Simulation summary

Al4NPAs2 (Pm) (on the lattice of Ga4NPAs2) was studied in GFN1-xTB (tight binding) (remark: without LO-TO splitting), where its highest-frequency Γ mode without LO–TO splitting equals 417 cm-1.

In the lab, unstrained AgCNS (C2/c) shows a highest zone-centre phonon of 2150 cm⁻¹ (powder, Raman). AgCNS (Pnnm) (-0.75% biaxial strain in the (001) plane) was studied in MACE-MPA-0 (machine-learned potential) (remark: without LO-TO splitting), where its highest-frequency Γ mode without LO–TO splitting equals 2145 cm-1.

Within HSE06, Au4Si (I-42m) (-4.5% uniaxial strain along [110], other dimensions held) (remark: without LO-TO splitting) is found to have a highest-frequency Γ mode without LO–TO splitting of 347 cm-1.

Within PBEsol, BaSrCa2O2Te2 (P3m1) (remark: without LO-TO splitting) is found to have a highest-frequency Γ mode without LO–TO splitting of 543 cm-1.

Within SevenNet-l3i5+D3(BJ) (machine-learned potential), LiRuF6 (P312) (+1.2% biaxial strain in the (0001) plane) (remark: without LO-TO splitting) is found to have a highest-frequency Γ mode without LO–TO splitting of 618 cm-1.

AuAgIn2 (Pm) was studied in PBEsol (remark: doubtful: it relaxed to a cell whose proportions differ from the given one's by over 8%; without LO-TO splitting), where its highest-frequency Γ mode without LO–TO splitting equals 154 cm-1.

Ga3Al2P4Sb (R3m) was studied in PBEsol (remark: without LO-TO splitting), where its highest-frequency Γ mode without LO–TO splitting equals 437 cm-1.

half-Heusler ZrPdGe (F-43m) was studied in SevenNet-0+D3(BJ) (machine-learned potential) (remark: without LO-TO splitting), where its highest-frequency Γ mode without LO–TO splitting equals 178 cm-1.